Calculated properties

Within PBE0, beta-SiC (-2.4% uniaxial strain along [001]) is found to have a calculated band gap of 2.72 eV. As measured, unstrained SiC (cubic 3C zincblende, F-43m) has a band gap of 2.4 eV.
WZrTe<sub>4</sub> in Cm (at 3 GPa) was studied in r2SCAN+D3(BJ), where its density of states within about 0.2 eV of the Fermi level equals 0.395 states/eV per atom.
R8 Si (+0.5% biaxial strain in the (0001) plane) was studied in spline MEAM (force field) (remark: doubtful: this method may have relaxed the cell to another structure than the given one), where its lowest optical phonon at the zone centre (negative if imaginary) equals 119.7 cm⁻¹.
Within PBE, HfZrSi2O8 in I-4m2 (remark: doubtful) is found to have a mean electron mass of 2.15 electron masses.
Within PBEsol, Zn<sub>5</sub>S<sub>2</sub>Se<sub>2</sub>Te in I-4m2 (+3% uniaxial strain along [001], other dimensions held) is found to have an energy relative to the unstrained cell of 4.848 meV/atom and a uniaxial stress, positive in tension of 2.564 GPa.
Within EAM (force field), PtPdAu<sub>2</sub> in P2/m (-1.5% uniaxial strain along [100]) is found to have an energy relative to the unstrained cell of 1.076 meV/atom and a uniaxial stress, positive in tension of -1.472 GPa.
Within PBEsol, Ni<sub>2</sub>AuSn in Cmcm (+1.2% biaxial strain in the (001) plane) is found to have a density of states within about 0.2 eV of the Fermi level of 0.543 states/eV per atom, an energy relative to the unstrained cell of 2.668 meV/atom and a mean in-plane stress, positive in tension of 2.543 GPa.
Within PBEsol, RuAl<sub>3</sub> in P4/mmm is found to have a density of 5.369 g/cm³, a mean distance to the nearest neighbour of 2.638 Å, a lattice constant a of 4.195 Å, a lattice constant c of 3.200 Å and a mean distance from the Ru site to its 12 nearest neighbours of 2.747 Å.